DFT results

stishovite (SiO2) (P42/mnm) by DFT-PBE -> mean atomic volume 8.1 Å³ per atom; vs measured: volume = 7.77 Å³/atom (diffraction)
Ba2SnZrO6 (P4/mmm) by DFT-r2SCAN -> formation energy per atom -3.09 eV per atom
Na2LiAlH6 (Fm-3m), +1% uniaxial strain along [110] by DFT-r2SCAN -> CBM effective mass 0.53 mₑ
boron nitride (BN) (#194), biaxially strained by -0.5% in the (0001) plane by rVV10 -> CBM effective mass 0.55 mₑ
4H-ZnS (P63mc), started as P63mc by Stillinger-Weber (force field) -> mean atomic volume 19.7 Å³ per atom; vs measured: volume = 19.81 Å³/atom (4-layer polytype, diffraction)
beta-magnesium dichloride by rVV10 -> mean atomic volume 22.3 Å³ per atom; vs measured: volume = 22.68 Å³/atom (diffraction)
BaPbSn2O6 (#25), P = 4 GPa by TPSS -> calculated energy band gap 1.46 eV
VMoTe4, atomically thin sheet by DFT-PBE -> average nearest-neighbor distance 2.718 Å, height difference Δz between the highest and lowest atoms 4.141 Å, unit-cell parameter a 3.323 Å, lattice parameter b 6.404 Å, average nearest-neighbor distance at the 8-coordinate V site 2.771 Å